Computed values

crystal & space group & functional & remark & result & observed \\
\hline
monoclinic TiAs$_{2}$O$_{7}$ (titanium pyroarsenate) & C2 & hybrid DFT (HSE06) & - & computed electronic band gap 4.71 eV & - \\
rhombohedral SrAl$_{2}$As$_{2}$ & R$\bar{3}$m & DFT (r2SCAN) & - & enthalpy of formation -0.82 eV atom⁻¹ & - \\
LiCo2Se4 & P-3m1 & isotropic Eliashberg theory in PBEsol & - & isotropic Migdal–Eliashberg critical temperature 0.0 K & - \\
CuC2N3 & Cmcm & r2SCAN+rVV10 & - & total (electronic + ionic) dielectric constant 5.6 & - \\
Th3Be2Si3O & P-62m & the learned potential PET-MAD, at its own relaxed structure and not DFT's & - & equilibrium volume predicted by a machine-learned interatomic potential 20.14 Å^3/atom; MLIP formation energy (MLIP-relaxed structures) -1.129 eV atom⁻¹; MLIP energy above competing phases (MLIP-relaxed structures) 128 meV per atom & - \\
SbB4As3O16 & P-4 & r2SCAN+rVV10 & - & average volume per atom 11.6 Å^3/atom & - \\
rhombohedral Cd$_{2}$ScAsO$_{6}$ & R$\bar{3}$ & hybrid DFT (HSE06) & - & computed smallest valence-to-conduction band separation at the same k-point 3.82 eV; ρ$_{calc}$ 6.63 g/cm³; E$_{hull}$ (compound itself excluded from the hull) 80 meV per atom & - \\
YCuSe2 & P3m1 & hybrid DFT (HSE06) & - & enthalpy of formation -1.45 eV atom⁻¹ & - \\
cubic SmN (samarium nitride) & Fm$\bar{3}$m & DFT (r2SCAN) & - & average volume per atom 16.2 Å^3/atom & volume 15.89 Å³/atom (diffraction) \\
hexagonal ThHg$_{3}$ & P6$_{3}$/mmc & anisotropic Eliashberg theory in PBEsol & - & critical temperature within the anisotropic Migdal–Eliashberg formalism 0.2 K & - \\
tetragonal RuBeSi & I4mm & DFT (r2SCAN) & - & enthalpy of formation -0.59 eV atom⁻¹ & - \\
orthorhombic AgBiSnS$_{3}$ & Pmc2$_{1}$ & DFT (r2SCAN) & - & average volume per atom 27.3 Å^3/atom & - \\
hexagonal Sc$_{4}$AgC$_{2}$I & P$\bar{6}$m2 & DFT (PBEsol) & - & ρ$_{el}$-ph (T = 300 K, lowest-resistivity direction) 43.76 μΩ-cm; electrical resistivity anisotropy ratio (max/min) 3.80; electron-phonon resistivity at 77 K in the Ziman approximation 6.40 μΩ-cm; phonon-limited temperature coefficient of resistivity α (300 K) 0.42 % per K; Drude transport lifetime τ$_{tr}$ at T = 300 K 15.5 fs; plasma frequency (PBEsol) 2.33 eV & - \\
monoclinic CaGeO$_{3}$ (calcium metagermanate) & C2/c & r2SCAN+rVV10 & - & enthalpy of formation -2.54 eV atom⁻¹ & CaGeO3 (triclinic, P-1): formation enthalpy -1285.3 kJ/mol (298 K) \\
PbFCl-type lanthanum oxychloride & - & DFT (r2SCAN) & without LO-TO splitting & maximum zone-center phonon frequency (no LO-TO splitting) 464 cm-1 & - \\
orthorhombic ordered BaHf$_{0.5}$Ti$_{0.5}$O$_{3}$ & Amm2 & DFT (r2SCAN) & - & ion-clamped dielectric constant 4.65; min ω$_{opt}$(Γ) 95 cm-1; highest phonon frequency at Γ with the non-analytical term correction 716 cm-1; average frequency of the IR-active modes 182 cm-1 & - \\